Calculated properties

Pt2MnCa2 (Immm) by DFT (r2SCAN) => stabilisation of the most favourable collinear or non-collinear magnetic structure with respect to FM 37 meV per magnetic atom
CaTi2O4-type Al2MgO4 by DFT (r2SCAN) => mean atomic volume 8.5 A^3/atom; vs lab value: Al2MgO4 (Fd-3m): volume = 9.42 Å³/atom (diffraction)
TiAlLiO4 (P4322) by DFT (r2SCAN) => E_f -3.10 eV per atom
V4GaC3 (P63/mmc) by DFT (r2SCAN) => calculated density 6.22 g cm⁻³, formation energy with respect to competing phases 0 meV atom⁻¹, cohesive energy 6.15 eV per atom, DOS(EF) 0.36 per eV per atom
SrKBr3 (R-3), (0001) surface plane by r2SCAN+rVV10 => surface energy per unit area 0.18 J/m^2
TlNaCs2F6 (Fm-3m), (100) surface plane by DFT (r2SCAN) => IP 6.73 eV
MnCuP2Se6 (P1) by r2SCAN+rVV10 => total magnetic moment per atom 0.40 Bohr magnetons per atom
CsCO2N4 (P-1) by AFQMC on cohesion (with the RPA's size correction) => E_coh (AFQMC) 4.24 eV per atom, correlation share of E_coh 58 %